How well do first-principles methods describe Na4CP2O7·2H2O (P-4)?

Volume: experiment: 11.65 Å³/atom (diffraction) | calculated: r2SCAN+rVV10 11.13 Å³/atom